{"compound": "Zn2NCl", "space_group": "P3m1", "method": "PBE+D3(BJ)", "a [Å]": 3.444, "lattice parameter c [Å]": 6.467, "theoretical density [g cm⁻³]": 4.506, "average nearest-neighbor distance [Å]": 2.055, "min. Cl–1NN distance [Å]": 2.444, "first-shell Cl bond distance (max.) [Å]": 2.444}
{"compound": "tetragonal diplatinum silicide", "system": "(001) plane strained biaxially by +0.5%", "measured": "unstrained Pt2Si (tetragonal, I4/mmm): a = 3.933, c = 5.91 Å; unstrained Pt2Si (α, ZrH2 type, I4/mmm): density = 15.196 g/cm³ (at 34 at.% Si, X-ray density)", "method": "DFT (PBEsol)", "a [Å]": 3.949, "lattice parameter c [Å]": 5.905, "theoretical density [g cm⁻³]": 15.08, "average nearest-neighbor distance [Å]": 2.466, "min. Pt–1NN distance [Å]": 2.466, "first-shell Pt bond distance (max.) [Å]": 2.952}
{"compound": "barium fluorohydride (BaHF)", "space_group": "F-43m", "method": "DFT (PBEsol)", "a [Å]": 6.189, "theoretical density [g cm⁻³]": 4.408, "average nearest-neighbor distance [Å]": 2.680}
{"compound": "WMoS2Se2", "space_group": "P3m1", "method": "PBE+D3(BJ)", "a [Å]": 3.212, "lattice parameter c [Å]": 24.87, "theoretical density [g cm⁻³]": 7.498, "average nearest-neighbor distance [Å]": 2.458, "min. W–1NN distance [Å]": 2.412, "first-shell W bond distance (max.) [Å]": 2.531}
{"compound": "PbSi2C3", "space_group": "P3m1", "system": "at 1.5 GPa", "method": "DFT (PBEsol)", "a [Å]": 3.274, "lattice parameter c [Å]": 8.146, "theoretical density [g cm⁻³]": 6.574, "average nearest-neighbor distance [Å]": 1.923, "min. C–1NN distance [Å]": 1.830, "first-shell C bond distance (max.) [Å]": 1.983}
{"compound": "Sn5GeSi4", "space_group": "Imm2", "method": "DFT (LDA)", "a [Å]": 4.230, "unit-cell parameter b [Å]": 21.02, "lattice parameter c [Å]": 5.970, "theoretical density [g cm⁻³]": 4.871, "average nearest-neighbor distance [Å]": 2.523, "min. Sn–1NN distance [Å]": 2.570}
{"compound": "SrAgNiAs2", "space_group": "I-4m2", "system": "(001) plane strained biaxially by +1%", "method": "DFT (PBEsol)", "a [Å]": 4.297, "lattice parameter c [Å]": 10.44, "theoretical density [g cm⁻³]": 6.957, "average nearest-neighbor distance [Å]": 2.679, "min. Sr–1NN distance [Å]": 3.300, "first-shell Sr bond distance (max.) [Å]": 3.381}
{"compound": "Ti2Ta2NbCo5", "space_group": "P4/mmm", "system": "(110) plane strained biaxially by -3%", "method": "DFT (PBEsol)", "a [Å]": 2.838, "lattice parameter c [Å]": 16.17, "theoretical density [g cm⁻³]": 10.80, "average nearest-neighbor distance [Å]": 2.483, "min. Co–1NN distance [Å]": 2.380, "strain component in the direction normal to (110) [%]": 4.357}
{"compound": "NiZnSn8", "space_group": "C222", "system": "(100) plane strained biaxially by +0.75%", "method": "DFT (PBE)", "a [Å]": 6.423, "unit-cell parameter b [Å]": 11.97, "lattice parameter c [Å]": 6.526, "theoretical density [g cm⁻³]": 7.108, "average nearest-neighbor distance [Å]": 2.764, "min. Zn–1NN distance [Å]": 2.913}
{"compound": "V3B4", "space_group": "Immm", "measured": "a = 2.982, b = 3.06, c = 13.225 Å (295 K, diffraction, on the paper's own axes), density = 5.427 g/cm³ (X-ray density)", "method": "DFT (r2SCAN)", "a [Å]": 2.970, "unit-cell parameter b [Å]": 3.029, "lattice parameter c [Å]": 13.16, "theoretical density [g cm⁻³]": 5.500, "average nearest-neighbor distance [Å]": 1.952, "min. B–1NN distance [Å]": 1.726}
{"compound": "CuNbO3", "space_group": "R-3c", "system": "+2% biaxial strain in the (0001) plane", "method": "DFT (PBE)", "a [Å]": 5.314, "lattice parameter c [Å]": 14.07, "theoretical density [g cm⁻³]": 5.920, "average nearest-neighbor distance [Å]": 2.030, "min. O–1NN distance [Å]": 2.029, "first-shell O bond distance (max.) [Å]": 2.034}
{"compound": "Ni4GeSi3", "space_group": "R3", "system": "(0001) plane strained biaxially by -1%", "method": "DFT (PBEsol)", "a [Å]": 6.300, "lattice parameter c [Å]": 7.988, "theoretical density [g cm⁻³]": 7.107, "average nearest-neighbor distance [Å]": 2.352, "min. Ni–1NN distance [Å]": 2.330, "first-shell Ni bond distance (max.) [Å]": 2.843}
{"compound": "CuNi4FeS8", "space_group": "F-43m", "method": "DFT (PBEsol)", "a [Å]": 9.330, "theoretical density [g cm⁻³]": 4.994, "average nearest-neighbor distance [Å]": 2.181, "min. Ni–1NN distance [Å]": 2.242, "first-shell Ni bond distance (max.) [Å]": 2.271}
{"compound": "aluminium trichloride (AlCl3)", "space_group": "C2/m", "measured": "a = 5.914, b = 10.234, c = 6.148 Å (diffraction structure refinement, on the paper's own axes), density = 2.44 g/cm³ (D015)", "method": "PBE+D3(BJ)", "a [Å]": 5.944, "unit-cell parameter b [Å]": 10.29, "lattice parameter c [Å]": 6.191, "theoretical density [g cm⁻³]": 2.462, "average nearest-neighbor distance [Å]": 2.332, "∠(a, c) of the conventional cell [degrees]": 108.2}
{"compound": "WS2", "system": "sheet, +6% uniaxial strain along a shortest lattice vector", "method": "DFT (PBE)", "a [Å]": 3.392, "unit-cell parameter b [Å]": 5.686, "average nearest-neighbor distance [Å]": 2.444, "thickness between the outermost atoms [Å]": 3.410, "min. W–1NN distance [Å]": 2.421, "first-shell W bond distance (max.) [Å]": 2.815}
{"compound": "AlB5N5P", "space_group": "P3m1", "method": "r2SCAN+D3(BJ)", "a [Å]": 2.570, "lattice parameter c [Å]": 20.96, "theoretical density [g cm⁻³]": 2.522, "average nearest-neighbor distance [Å]": 1.622}